{"formula": "stage-2 lithiated graphite (LiC12)", "xc": "vdW-DF-cx", "ΔH_f [eV/atom]": 0.08}
{"formula": "α-chromium(III) oxide", "case": "biaxially strained by -0.5% in the (0001) plane", "experiment": "unstrained Cr2O3 (R-3c): volume 9.64 Å³/atom (diffraction)", "xc": "GGA-PBEsol", "mean atomic volume [Å³/atom]": 9.3}
{"formula": "NbP", "sg": "I41md", "case": "+0.75% biaxial strain in the (110) plane", "experiment": "unstrained NbP (I41md): a = 3.332 Å, density 6.504 g/cm³ (X-ray)", "xc": "GGA-PBEsol", "unit-cell edge length a [Å]": 3.325, "c-axis lattice parameter [Å]": 11.39, "D_calc [g/cm³]": 6.539, "mean NN distance [Å]": 2.521, "shortest P–neighbor distance in the first coordination shell [Å]": 2.521, "longest P–neighbour distance in the first coordination sphere [Å]": 2.544}
{"formula": "Sr2OBr2", "sg": "Cmmm, No. 65", "xc": "GGA-PBEsol", "theoretical energy gap [eV]": 3.22}